According to LDA, Mn₂ZnTe₃ (space group P-3m1) (-1% [0001] uniaxial strain) has an average volume per atom of 20.8 Å^3/atom.

According to PBEsol, Li5PO (space group F-43m) has a crystallographic density D_x of 1.351 g/cm³, an average nearest-neighbor distance of 2.054 angstrom, a cell length a of 7.377 angstrom and an average nearest-neighbor distance at the 16-coordinate P site of 3.085 angstrom.

At the PBE level, BaNbMnP₂ (space group I-4m2) shows a density of states within about 0.2 eV of the Fermi energy of 0.504 states/eV per atom, a spin polarization near the Fermi level of -18.00 % and a largest local spin magnetic moment μ_spin of 2.983 Bohr magnetons.

At the PBE level, ordered Hf₀.₂₅Zr₀.₇₅O₂ (space group C222) (under biaxial strain of +2.25% in the (001) plane) shows a conduction-band effective mass of 0.69 m0.

At the PBEsol level, NaNb4O5F (space group P4/mmm) shows a heat of formation of -2.38 eV per atom.

According to MACE-MPA-0 (machine-learned potential), NbMo₃C₂N₂ (space group P3m1) (-1.6% [11-20] uniaxial strain) has an average volume per atom of 10.4 Å^3/atom.

According to PET-OMat-S (machine-learned potential), PbSi₆C₇ (space group I-4m2) has a G_Hill of 150.4 GPa, a Hill-averaged Young's modulus of 355.1 GPa, a C11 of 425.8 GPa, a C12 of 21.80 GPa, a C13 of 111.2 GPa and a C33 of 326.8 GPa.

At the PET-OMat-S+D3(BJ) (machine-learned potential) level, ordered AlP₀.₈As₀.₂ (space group I-4) shows a wavenumber of the lowest-lying optical phonon at the Brillouin zone centre (negative if imaginary) of 133.7 cm-1.

According to EAM (force field), Fe₂Pt₃PdNi₂ (space group Pmm2) has a wavenumber of the lowest-lying optical phonon at the Brillouin zone centre (negative if imaginary) of 85.68 cm-1.

When unstrained CdTe (F-43m) is measured, the band gap is 1.45 eV (298 K). At the revPBE+D3(BJ) level, zinc-blende CdTe (space group F-43m) (+1.2% uniaxial strain along [110]) shows a calculated electronic band gap of 0.74 eV.

When Ni4B3 (C2/c) is measured, a = 6.428, b = 4.88, c = 7.819 Å (crystal structure refinement, on the paper's own axes). When unstrained Ni4B3 (monoclinic, C2/c) is measured, the density is 7.43 g/cm³ (theoretical density from lattice). At the LDA level, Ni4B3 (space group C2/c) (+1% biaxial strain in the (001) plane) shows a cell length a of 6.324 angstrom, a unit-cell parameter b of 4.836 angstrom, a c-axis lattice parameter of 7.643 angstrom, a crystallographic density D_x of 7.765 g/cm³, an average nearest-neighbor distance of 1.955 angstrom and a smallest first-neighbour distance of nickel of 2.013 angstrom.

According to PBEsol, ordered Mg₀.₅Hg₀.₅S (space group R3m) has a wavenumber of the lowest-lying optical phonon at the Brillouin zone centre (negative if imaginary) of 42.83 cm-1.

According to LDA, ordered Zr₀.₂₅Ti₀.₇₅Si₂ (space group Amm2) (+0.8% [010] uniaxial strain) has a density of states within about 0.4 eV of the Fermi energy of 0.306 states/eV per atom.

According to PBEsol, HfMoN₂ (space group P3m1) has a density of states within about 0.4 eV of the Fermi energy of 0.364 states/eV per atom.

According to PBE+D3(BJ), VSnS4 (space group P2/m) (-0.8% uniaxial strain along [001]) has a calculated electronic band gap of 0.00 eV.

According to PBEsol, Hf5VC4 (space group P-3m1) has a crystallographic density D_x of 11.69 g/cm³, an average nearest-neighbor distance of 2.193 angstrom, a cell length a of 3.208 angstrom, a c-axis lattice parameter of 15.80 angstrom and a mean distance between the Hf site and its first-shell neighbors of 2.224 angstrom.